When monoclinic Mn1 O4 W1 (P2/c, no. 13) is calculated with r2SCAN+D4, the volume per atom is 11.3 Å3/atom. In experiments on Mn1 O4 W1 (P2/c), the volume is 11.50 Å³/atom (diffraction).
We ran DFT-r2SCAN on bromellite (BeO) and found that its volume per atom is 6.9 Å3/atom. As measured, BeO (P63mc) has a volume of 6.90 Å³/atom (diffraction).
When LaRh (Cmcm) is calculated with PET-OMat (a learned potential that was trained on PBE), at its own relaxed structure and not DFT's, the volume per atom is 23.9 Å3/atom.
We ran HSE06+D3 on Cu4O3 (I41/amd) and found that its volume per atom is 11.6 Å3/atom. When Cu4O3 (I41/amd) is measured, the volume is 12.09 Å³/atom (diffraction).